Calculated properties

1. Rb₂Cd₂H₄ClF (#139): DFT-PBEsol volume per atom 17.5 A^3/atom
2. In₃Ga₂P₂Sb₃ (#160), ε_[0001] = -0.5%, uniaxial: r2SCAN+D4 volume per atom 28.5 A^3/atom
3. Hf₃N₂ (#12): DFT (LDA) volume per atom 13.2 A^3/atom
4. CsKSeS (P3m1): DFT (r2SCAN) volume per atom 38.2 A^3/atom
5. Cs₂S₂O₅ (#1): DFT-PBEsol volume per atom 23.0 A^3/atom
6. SrPtSb₂ (#65): HISS volume per atom 27.7 A^3/atom
7. BeAl₂Te₃Se (#1), ε_[100] = -1.5%, uniaxial: DFT-PBEsol volume per atom 26.5 A^3/atom
8. In4N2PSb (P3m1), -2% biaxial strain in the (0001) plane: hybrid DFT (HSE06) volume per atom 21.4 A^3/atom
9. rock salt strontium polonide: PET-MAD-S 1.6 (machine-learned potential) volume per atom 39.6 A^3/atom; vs measured: volume 39.23 Å³/atom (diffraction)
10. wurtzite gallium(III) phosphide, -1.5% (101̄0) biaxial strain: GFN1-xTB (tight binding) volume per atom 22.1 A^3/atom; vs measured: unstrained GaP (F-43m): volume 20.24 Å³/atom (diffraction)
11. TaV₃Pt₄ (#139): HISS volume per atom 14.4 A^3/atom
12. ScNbMoGa (P4mm), +0.5% biaxial strain in the (110) plane: DFT-PBEsol volume per atom 17.2 A^3/atom
13. Sb₄Se₃ (#166), ε_[11̄00] = -2%, uniaxial: r2SCAN+D3(BJ) volume per atom 28.3 A^3/atom
14. Nb₄NiRu (#10): hybrid DFT (HSE06) volume per atom 16.1 A^3/atom
15. MgZrIrRh (#216): DFT (r2SCAN) volume per atom 16.2 A^3/atom
16. MgAgAl₄ (#12): EAM (force field) volume per atom 17.4 A^3/atom
17. MnIr₂Al₃ (#123): hybrid DFT (HSE06) (remark: doubtful: it relaxed to a cell whose proportions differ from the given one's by over 8%) volume per atom 13.9 A^3/atom
18. table salt (#194): DFT (r2SCAN) volume per atom 26.9 A^3/atom; vs measured: NaCl (Fm-3m): volume 22.19 Å³/atom (diffraction)
19. SrMgS₂O₈ (#164): DFT (r2SCAN) volume per atom 13.1 A^3/atom
20. Mo₂SnPbO₈ (#4): PET-OMAD-S (machine-learned potential) volume per atom 16.3 A^3/atom
21. rutile iridium dioxide: rev-vdW-DF2 volume per atom 10.7 A^3/atom; vs measured: volume 10.68 Å³/atom (diffraction)
22. AgCu (#129): PET-OMAD-S (machine-learned potential) volume per atom 14.0 A^3/atom
23. Mg2BeTe3 (Cc): MACE-MPA-0 (machine-learned potential) volume per atom 30.2 A^3/atom
24. Na₂N₃I (#127): SevenNet-l3i5 (machine-learned potential) volume per atom 20.0 A^3/atom